Simulation summary

SiCl4 (I-43m), at 1 GPa by rev-vdW-DF2 -> atomic volume 29 Å³ per atom
AlPS2Se2 (P1, triclinic) by DFT (PBEsol) -> bulk modulus B 23 GPa
Cs4CdIn2Cl12 (R-3m, rhombohedral), on the lattice of Cs4CdBi2Cl12 by HSE06 hybrid DFT -> calculated band gap 3.1 eV
MnS (R-3m, rhombohedral), on the lattice of MnSe by r2SCAN+rVV10 -> electron effective mass 1.26 mₑ
MgTiNi4 (F-43m), on the lattice of MgZrNi4 by DFT (PBEsol) -> Poisson's ratio (Voigt–Reuss–Hill average) 0.281, vL (polycrystal) 5.865 km/s, transverse elastic wave velocity in the polycrystal 3.236 km/s, θD from elastic constants 457.1 K
Ag3CuRu2 (Amm2, orthorhombic), +1.5% biaxial strain in the (001) plane by r2SCAN meta-GGA -> density of electronic states g(E) within roughly 0.2 eV on either side of the Fermi level 0.639 states/eV per atom, spin polarisation in the vicinity of the Fermi level -51.91 %, maximum spin magnetic moment on a single atom 1.878 μ_B, strain energy 4.862 meV atom⁻¹, average in-plane normal stress (+ tensile, − compressive) 3.394 GPa
Mg6Pt2Ag (P-3m1) by r2SCAN meta-GGA -> bulk modulus B 76 GPa
Cr2Ru3Rh3Cd4 (Pmmm, orthorhombic) by MACE-MPA-0 (machine-learned potential) -> heat of formation 0.1 eV/atom
Ti5Te4 (I4/m, tetragonal), -1% uniaxial strain along [110] by r2SCAN meta-GGA -> atomic volume 22 Å³ per atom [lab value: unstrained Ti5Te4 (I4/m): volume 21.65 Å³/atom (diffraction)]
CuFeBi (P4/nmm, tetragonal), +1.6% uniaxial strain along [001] by DFT-LDA -> atomic volume 16 Å³ per atom
Cd2Hg3S2Te3 (Cm, monoclinic) by B3PW91 -> calculated lowest direct band-gap energy E_dir 0.498 eV
wurtzite-derived Mg2SbN3 (Cmc21, orthorhombic) by PET-OMat-S+D3(BJ) (machine-learned potential) -> heat of formation -0.5 eV/atom
HfFeSb (P63mc, hexagonal) by SCAN+rVV10 -> density of electronic states g(E) within roughly 0.2 eV on either side of the Fermi level 0.388 states/eV per atom, spin polarisation in the vicinity of the Fermi level -1.09 %, maximum spin magnetic moment on a single atom 1.540 μ_B
C2N2Te3 (Pnma, orthorhombic), at 2 GPa by HSE06 hybrid DFT -> calculated band gap 2.2 eV
AuCuZn2 (Pmmn), -2.4% biaxial strain in the (001) plane by vdW-DF3-opt1 -> density of electronic states g(E) within roughly 0.2 eV on either side of the Fermi level 0.270 states/eV per atom
KMnBiCl6 (P312, trigonal), spins alternating (10-10) planes by BEEF-vdW -> maximum spin magnetic moment on a single atom 4.484 μ_B
Zr5TaGe4 (P4/m), +1% biaxial strain in the (001) plane by DFT (PBEsol) (remark: doubtful: the k-mesh, or the interpolation on it, may be too coarse) -> density of electronic states g(E) within roughly 0.2 eV on either side of the Fermi level 0.640 states/eV per atom
MgPbSSe (R3m), -2.4% uniaxial strain along [0001] by vdW-DF-cx -> calculated band gap 0.8 eV
CdAt2 (I-42d) by HISS -> atomic volume 47 Å³ per atom
Y2Ga2Ge2N (I4/mmm, tetragonal), at 5 GPa by DFT-LDA -> density of electronic states g(E) within roughly 0.2 eV on either side of the Fermi level 0.412 states/eV per atom
C3H9ClSn (P21/m, monoclinic), at 2 GPa by rVV10 -> electron effective mass 1.40 mₑ
α-N (Pa-3, cubic), +2.25% shear strain between [001] and [110] by DD-r2SCANH -> calculated band gap 14.5 eV [lab value: N2 (Pa-3): optical gap 8.5 eV (film, 6 K, VUV absorption)]
Pb3Sn2Se2Te3 (C2/m, monoclinic) by HSE06 hybrid DFT -> heat of formation -0.4 eV/atom
MoW3SSe7 (Cm) by r2SCAN+D3(BJ) -> heat of formation -0.7 eV/atom